First-principles data

hybrid DFT (HSE06) run on In2 Ni3 Se2 (R-3m, #166), -0.75% biaxial strain in the (11-20) plane finished: mean atomic volume = 17 Å³ per atom
BEEF-vdW run on Ga2 Ge1 Te1 (I-42d, #122) finished: mean atomic volume = 28 Å³ per atom
rVV10 run on Cl4 Hf1 (I-42m, #121) finished: mean atomic volume = 30 Å³ per atom; vs experiment: Cl4 Hf1 (P2/c): volume = 27.35 Å³/atom (diffraction)
vdW-DF-cx run on B2 N1 P1 (I-42d, #122), -1% uniaxial strain along [100] finished: mean atomic volume = 9 Å³ per atom
DFT (LDA) run on Sb1 Sc1 Se1 (I4/mmm, #139) finished: mean atomic volume = 22 Å³ per atom
DFT-PBEsol run on In1 Pt5 (C2/m, #12) finished: mean atomic volume = 16 Å³ per atom
rVV10 run on TaBSe (R-3m) finished: mean atomic volume = 15 Å³ per atom
DFT (LDA) run on Zn2Sn2AsSb3 (C2) finished: mean atomic volume = 29 Å³ per atom
DFT (r2SCAN) run on BeCaSnSiP4 (I-4) finished: mean atomic volume = 22 Å³ per atom
DFT (LDA) run on C2 Hf3 N2 Ta1 (P4/mmm, #123) finished: mean atomic volume = 11 Å³ per atom
DFT-PBEsol run on In6 Lu1 O2 Sc1 (Fm-3m, #225) finished: mean atomic volume = 21 Å³ per atom
DFT-PBEsol run on Sc4La3BiO12 (P1), -1% biaxial strain in the (001) plane finished: mean atomic volume = 13 Å³ per atom
DFT (LDA) run on Cr1 N1 Nb1 (P4/nmm, #129), +2% uniaxial strain along [001] finished: mean atomic volume = 11 Å³ per atom; vs experiment: unstrained Cr1 N1 Nb1 (P4/nmm): volume = 11.36 Å³/atom (diffraction)
r2SCAN+SOC run on Cs2Pb2Cl5Br (Amm2) finished: mean atomic volume = 37 Å³ per atom
HISS run on Co2 Ge1 Ir1 Si2 (P4mm, #99) finished: mean atomic volume = 11 Å³ per atom
DFT-PBEsol run on isoferroplatinum (FePt3), +0.8% biaxial strain in the (001) plane (remark: not the ground state) finished: mean atomic volume = 14 Å³ per atom; vs experiment: unstrained FePt3 (Pm-3m): volume = 14.42 Å³/atom (diffraction)
DFT (LDA) run on In3 Ti4 (P6/mmm, #191) finished: mean atomic volume = 18 Å³ per atom
hybrid DFT (HSE06) run on Al1 Cu2 Pd1 Pt2 Ti3 (Amm2, #38) finished: mean atomic volume = 15 Å³ per atom
rVV10 run on Bi1 S2 Sc3 Te4 (R3m, #160) finished: mean atomic volume = 29 Å³ per atom
DFT-PBEsol run on CaZnSi (P63/mmc) finished: mean atomic volume = 20 Å³ per atom
DFT-PBEsol run on CaF2-type FeSi2, +0.5% biaxial strain in the (111) plane finished: mean atomic volume = 13 Å³ per atom; vs experiment: unstrained FeSi2 (P4/mmm): volume = 12.47 Å³/atom (diffraction)
BEEF-vdW run on Sc4Ir2Pt (R-3m) finished: mean atomic volume = 19 Å³ per atom
HSE12s run on wolframite-type ScTaO4 (P2/c) finished: mean atomic volume = 11 Å³ per atom
PET-MAD-S 1.6 (machine-learned potential) run on Hg1 Mg2 O3 (P42/mmc, #131) finished: mean atomic volume = 17 Å³ per atom
EAM (force field) run on Cu1 Pd2 Pt1 (P4/mmm, #123) finished: mean atomic volume = 14 Å³ per atom
hybrid DFT (HSE06) run on Cd1 Pb4 S3 Se2 (I4mm, #107) finished: mean atomic volume = 27 Å³ per atom
DFT (r2SCAN) run on Al1 Cr2 Fe1 (Pmmm, #47), +2.4% biaxial strain in the (001) plane finished: mean atomic volume = 13 Å³ per atom
PET-OMat-S (machine-learned potential) run on Cd1 Nb1 Ni6 (P4/mmm, #123) finished: mean atomic volume = 13 Å³ per atom
DFT (r2SCAN) run on Cu1 Mo4 Nb2 Pt1 (Pmmm, #47) finished: mean atomic volume = 16 Å³ per atom
DFT-PBEsol run on ordered YSb0.75As0.25 (Pm-3m, #221) finished: mean atomic volume = 27 Å³ per atom
rVV10 run on Ta2Se (P4/nmm) finished: mean atomic volume = 20 Å³ per atom; vs experiment: volume = 18.67 Å³/atom (diffraction)
r2SCAN+D3(BJ) run on Li3 Tl1 (Fm-3m, #225), at 3 GPa finished: mean atomic volume = 16 Å³ per atom; vs experiment: Li3 Tl1 (Fm-3m) at ambient pressure: volume = 18.55 Å³/atom (diffraction)